Computed values

DFT-PBE gives cubic ZrW2O8 (P213) an effective isotropic shear modulus μ of 31.1 GPa, an aggregate Young's modulus of 83.7 GPa, a Poisson's ratio of a randomly oriented polycrystal of 0.345, an elastic constant C11 of 140 GPa, an elastic constant C12 of 64.7 GPa and an elastic constant C13 of 64.7 GPa. When it is measured, the C11 is 161.8 GPa (0 K, resonant ultrasound) and the C12 is 75.5 GPa (0 K, resonant ultrasound).
DFT (LDA) predicts that tistarite (Ti2O3) has a formation enthalpy of -3.3 eV atom⁻¹. Measurements on it find a formation enthalpy of -1519 kJ/mol (298 K).
DFT-r2SCAN predicts that monoclinic Tl2SnS3 (C2/m) has a cohesive energy (E_c) of 3.20 eV atom⁻¹.
DFT-PBE gives ThSi2-type BaGe2 (I41/amd) a length of lattice vector a of 4.812 Å and a lattice constant c of 14.876 Å. As measured, it has a = 4.769, c = 14.737 Å.